Simulation summary

altaite (PbTe) by PBEsol → V/N 33.4 Å³/atom [observed: volume = 33.61 Å³/atom (298 K, diffraction)]